Computed values

HfZrS4 in P-3m1 by r²SCAN+D3(BJ) -> crystallographic density Dx 4.885 g cm⁻³, average nearest-neighbor distance 2.552 Å, lattice parameter a 3.651 Å, lattice parameter c 46.88 Å, mean Zr-site bond distance (CN = 6) 2.558 Å
orthorhombic PdSn4 in Ccce, +1% uniaxial strain along [100] by r²SCAN -> lattice parameter a 6.548 Å, lattice parameter b 11.64 Å, lattice parameter c 6.372 Å, crystallographic density Dx 7.946 g cm⁻³, average nearest-neighbor distance 2.808 Å, distance from palladium to the closest atom in its first coordination shell 2.808 Å; vs experimental value: PdSn4 (Ccce): a = 6.441 Å (298 K, Bond X-ray diffractometry, on the paper's own axes)
tetragonal Ag5Li3 in P4/mmm by HSE06 -> density of states within about 0.2 eV of the Fermi energy 0.282 states/eV per atom
Ti3Pd13 in P-6m2 by GGA-PBEsol -> cell volume per atom 14.5 Å³/atom
trigonal VHf3S4Te4 in P3m1, +3.6% shear strain between [11-20] and [0001] by PBEsol+SOC -> density of states within about 0.4 eV of the Fermi energy 0.423 states/eV per atom, max. atomic spin moment ms 1.287 μ_B, maximum on-site orbital magnetic moment (absolute value) 0.030 μ_B
rhombohedral KNdO2 in R-3m by SevenNet-l3i5 (machine-learned potential) -> cell volume per atom 18.2 Å³/atom
orthorhombic lead zirconium oxide (PbZrO3) in Amm2 by GGA-PBEsol -> median energy of optical transitions 6.179 eV
orthorhombic ordered Ta0.5Nb0.5Mo in Pmmm, -3% biaxial strain in the (010) plane, other dimensions held by r²SCAN -> lowest q = 0 optical phonon frequency ν_opt (minus sign if imaginary) 172.8 cm⁻¹
hexagonal Mg3La3CoPd2 in P-62m by HSE06 -> calculated VBM–CBM gap 0.00 eV
orthorhombic PtAgCuAl in Pmmm, +1.5% shear strain between [010] and [100] by rev-vdW-DF2 -> density of states within about 0.2 eV of the Fermi energy 0.376 states/eV per atom, ⟨vF⟩ 7.053 10⁵ m/s, strain-induced change in total energy 0.940 meV per atom, shearing stress 1.357 GPa
rhombohedral ZnAl4As4S in R3m, -1.2% biaxial strain in the (0001) plane by TASK -> mh* (harmonic average over directions) 0.394 m_0
orthorhombic ordered CaAl1.5Ga2.5 in Amm2, +2% biaxial strain in the (010) plane by r²SCAN -> lattice parameter a 6.296 Å, lattice parameter b 6.083 Å, lattice parameter c 10.95 Å, crystallographic density Dx 4.038 g cm⁻³, average nearest-neighbor distance 2.729 Å, distance from gallium to the closest atom in its first coordination shell 2.526 Å
tetragonal IrCo8 in I4/mmm, at 12 GPa by GGA-PBEsol -> net spin moment 1.37 μB per atom
tetragonal Rb2MoOCl5 in I4mm, +2% biaxial strain in the (110) plane, other dimensions held by HSE06 -> calculated VBM–CBM gap 2.71 eV
rhombohedral CdSc2SnO6 in R3, +0.5% uniaxial strain along [0001] by HSE06 -> calculated VBM–CBM gap 4.26 eV
hexagonal NiWP2 in P6_3/mmc by PET-OMat-S (machine-learned potential) -> B0 162 GPa